When NiCo₂GeSi₂ [P4mm, No. 99] is calculated with LDA (remark: doubtful: it includes the strain energy of another functional's geometry), the heat of formation is -0.37 eV per atom. We ran r2SCAN on LiCa₄Ga₃N₆ [Im3̄m, No. 229] and found that its conduction-band effective mass is 0.29 mₑ. We ran HSE06 on ordered Ga₁.₅Al₀.₅NSb [Pmm2, No. 25] and found that its volume is 18.5 Å³ per atom. When rhombohedral barium bismuthate [R3̄, No. 148] (uniaxially strained by +1.6% along [0001], zero transverse strain) is calculated with PET-OMat-S (machine-learned potential) (remark: without LO-TO splitting), the top zone-centre optical mode is 445 1/cm. Experimentally, unstrained BaBiO3 (monoclinic distorted perovskite, C2/m) has a highest zone-centre phonon of 570 cm⁻¹ (Raman scattering). When NaBiSe2 [R-3m] is calculated with r2SCAN, the static dielectric constant κ is 46.0. We ran HLE17 on NaPCO [R3̄, No. 148] (remark: doubtful) and found that its directional harmonic mean hole mass ⟨1/mh*⟩⁻¹ is 2.789 mₑ. When Ni₃CuAl₄ [P4/mmm, No. 123] is calculated with HSE06, the bulk modulus B is 155 GPa. When PdPtAgGa [I4/mmm, No. 139] is calculated with PBEsol, the lowest zone-center optical phonon frequency (negative if imaginary) is 82.55 1/cm. We ran PET-MAD-S 1.6 (machine-learned potential) on Ca₂RuRhN₂ [Pmmm, No. 47] and found that its maximum zone-centre phonon frequency ω_max of the modelled cell is 831.4 1/cm. When AgPt₇Ge₂ [Cm, No. 8] is calculated with r2SCAN+rVV10, the heat of formation is -0.20 eV per atom. We ran PBEsol on BaOsRuO₆ [P312, No. 149] (remark: doubtful) and found that its elastic stiffness constant C33 is 91.45 GPa, its elastic stiffness constant C44 is 33.15 GPa, its max. atomic spin moment ms is 0.665 μ_B, its Poisson's ratio from the Hill-averaged bulk and shear moduli is 0.347, its longitudinal sound speed in the polycrystalline material is 4.644 km/s and its speed of sound (shear waves, polycrystal) is 2.248 km/s. When MgAg₂SiTe₄ [I4̄2m, No. 121] ((100) in-plane biaxial strain of -2%) is calculated with HSE06, the volume is 30.9 Å³ per atom. We ran rVV10 on SnPbCdO2Cl2 [Cm] and found that its calculated band-gap energy is 1.98 eV. We ran PBEsol on MnPtNi₂ [I4̄m2, No. 119] and found that its D(E) averaged from about 0.4 eV below to about 0.4 eV above EF is 1.429 states/eV per atom, its spin polarization ratio near the Fermi energy is 31.81 %, its maximum zone-centre phonon frequency ω_max of the modelled cell is 280.4 1/cm and its max. atomic spin moment ms is 2.917 μ_B. We ran PET-MAD-S 1.6 (machine-learned potential) on ScGa4N5 [I4/m] and found that its isotropic shear modulus μ (Hill approximation) is 144.0 GPa, its VRH Young's modulus is 359.9 GPa, its elastic stiffness constant C11 is 418.7 GPa, its elastic stiffness constant C12 is 157.4 GPa, its elastic stiffness constant C13 is 168.2 GPa and its elastic stiffness constant C33 is 336.8 GPa. When BeZn₃SeTe₃ [Cm, No. 8] is calculated with PBEsol, the calculated band-gap energy is 1.06 eV. We ran r2SCAN on vanadium diselenide (VSe₂) [R3m, No. 160] (at a pressure of 4 GPa) and found that its D(E) averaged from about 0.2 eV below to about 0.2 eV above EF is 0.252 states/eV per atom, its avg. Fermi velocity vF is 1.868 10⁵ m/s, its spin polarization ratio near the Fermi energy is -59.36 % and its max. atomic spin moment ms is 1.002 μ_B. We ran AM05 on TaHfWMo [F4̄3m, No. 216] and found that its heat of formation is -0.01 eV per atom. We ran r2SCAN+D3(BJ) on trifluorosilane (SiHF₃) [Cmc2₁, No. 36] (at a pressure of 3 GPa) and found that its calculated direct gap Eg,dir is 9.069 eV. We ran HISS+SOC on W₂Mo₂Ru₃Pt [Cmm2, No. 35] and found that its D(E) averaged from about 0.2 eV below to about 0.2 eV above EF is 0.707 states/eV per atom. When NbRhCo₂Ni₂ [Imm2, No. 44] is calculated with PBEsol, the D(E) averaged from about 0.4 eV below to about 0.4 eV above EF is 1.344 states/eV per atom, the spin polarization ratio near the Fermi energy is -37.70 %, the isotropic shear modulus μ (Hill approximation) is 114.8 GPa, the VRH Young's modulus is 296.2 GPa, the maximum zone-centre phonon frequency ω_max of the modelled cell is 409.3 1/cm and the max. atomic spin moment ms is 1.216 μ_B. We ran PBEsol on MgHf2Au3 [P4/mmm] (remark: without LO-TO splitting) and found that its top zone-centre optical mode is 235 1/cm. We ran PET-OMat-S (machine-learned potential) on rhombohedral KNbO3 [R3m] (-0.5% biaxial strain in the (10-10) plane) and found that its volume is 13.7 Å³ per atom. When unstrained KNbO3 (P4mm) is measured, the volume is 12.98 Å³/atom (diffraction). When LaYO₂H₂ [P4̄m2, No. 115] (1/1 SL) is calculated with SG4, the static dielectric constant κ is 17.1.